Computed values

TlPO4 (#63) by GGA-PBE → heat of formation -1.57 eV/atom
scheelite SrWO4 (I41/a) by G0W0 from r2SCAN → theoretical difference between the direct and fundamental G0W0 band gaps without excitonic effects 0.00 eV
Y2Pt2Pb (P4/mbm) by r²SCAN → mass density 11.45 g/cm^3, formation energy ΔE_cp relative to the most competing phases -19 meV per atom, cohesive energy 5.62 eV/atom, electronic DOS g(E_F) 0.45 per eV per atom
La5S4Cl (#87) by r²SCAN → mass density 5.60 g/cm^3, formation energy ΔE_cp relative to the most competing phases 3 meV per atom, cohesive energy 5.59 eV/atom, electronic DOS g(E_F) 0.58 per eV per atom
NaEuAsS4 (#40) by r²SCAN → mass density 3.73 g/cm^3, formation energy ΔE_cp relative to the most competing phases 11 meV per atom, cohesive energy 3.69 eV/atom
LuAgCd (#189) by r²SCAN → rigidity modulus 24 GPa, E-modulus 66 GPa
LiAlTe2 (I-42d) by HSEsol → theoretical smallest direct band-gap energy E_g,dir 2.96 eV, mass density 4.11 g/cm^3, formation energy ΔE_cp relative to the most competing phases -61 meV per atom
BeClF (#36) by r²SCAN → net spin moment 0.00 Bohr magnetons per atom
LiCoCu2 (P-6m2) by r²SCAN → cell volume per atom 11.6 Å³/atom
BiAlO3 (Cm) by G0W0 with the Wannier-Mott model (from r2SCAN) (remark: estimated for the indirect exciton, with the direct one at 3.99 eV, and with the binding by the Wannier-Mott model) → theoretical optical bandgap at the G0W0/BSE level 3.43 eV
CsCu2VSe4 (Ama2) by r²SCAN → net spin moment 0.00 Bohr magnetons per atom
Ag3Ni2F7 (#12), start: HSE06 by spin-polarised G0W0 from HSE06 (with PBE+U's spin-orbit coupling added) → SOC-corrected G₀W₀ bandgap (HSE06 starting point) 4.24 eV, splitting between majority- and minority-spin CBMs (HSE06-based G0W0, SOC included) 0.05 eV, energy of the lowest unoccupied d state above the CBM (G0W0 on HSE06, with SOC) 2.47 eV
Hf2CrFeGe2 (P21/m) by r²SCAN → cell volume per atom 16.2 Å³/atom
LaNbF7 (Pmmn) by r2SCAN+rVV10 → net spin moment 0.00 Bohr magnetons per atom
CsLu2Se6 (Immm) by r2SCAN+rVV10 → net spin moment 0.00 Bohr magnetons per atom
Zr3P (#62) by GGA-PBEsol → cell volume per atom 19.2 Å³/atom
CuTiCl6 (P-1) by r2SCAN+U+rVV10 → heat of formation -1.28 eV/atom
Cu3SbSe3 (#148) by r²SCAN → theoretical smallest direct band-gap energy E_g,dir 1.09 eV
Cs2U2O7 (#12) by r2SCAN+U → net spin moment 0.00 Bohr magnetons per atom
NaLiBa2H6 (#225) by PET-MAD, harmonic (on a structure that the potential relaxed and DFT didn't) → lowest zone-center optical phonon frequency (MLIP, imaginary shown as negative) 72 cm⁻¹, MLIP highest zone-center phonon frequency without the non-analytical correction 1192 cm⁻¹, lowest phonon frequency at cell-doubling wavevectors from a machine-learning potential (negative if imaginary) 65 cm⁻¹, imaginary soft-mode frequency from an ML potential (most negative value, 0 if none) 0 cm⁻¹, upper limit of the phonon spectrum predicted by an ML potential 1192 cm⁻¹, mean phonon frequency ⟨ω⟩ (MLIP) 528 cm⁻¹
HfPd6Tl (#187) by r²SCAN → cell volume per atom 16.2 Å³/atom
Zr3RhIr2Al3 (#189) by r²SCAN → heat of formation -0.99 eV/atom
Ti3Co2PdSb3 (Imm2) by r²SCAN → net spin moment 0.00 Bohr magnetons per atom
NbVO3(OH) (#9) by r2SCAN+rVV10 → theoretical energy band gap 0.00 eV
Sr2ZrTiSe6 (#11) by r2SCAN+D3 → mass density 5.30 g/cm^3, formation energy ΔE_cp relative to the most competing phases 20 meV per atom
Ag3SO4 (Fm-3m) by r2SCAN+D4 → theoretical energy band gap 3.06 eV
C15 TiFe2 by GGA-PBE → cell volume per atom 12.8 Å³/atom [observed: TiFe2 (P63/mmc): volume = 13.00 Å³/atom (diffraction)]
RbCaBi (#129) by r²SCAN → cell volume per atom 43.0 Å³/atom
Na4ReO4N (I4) by r²SCAN → mass density 4.72 g/cm^3, cohesive energy 4.44 eV/atom
C8P4S3 (Cm) by r2SCAN+rVV10 → mass density 1.89 g/cm^3, formation energy ΔE_cp relative to the most competing phases 23 meV per atom, cohesive energy 5.72 eV/atom, electronic DOS g(E_F) 0.00 per eV per atom
BaLuNbO5 (Amm2) by HSE → theoretical energy band gap 2.41 eV
YbMgNiH4 (#198) by r²SCAN → theoretical smallest direct band-gap energy E_g,dir 0.76 eV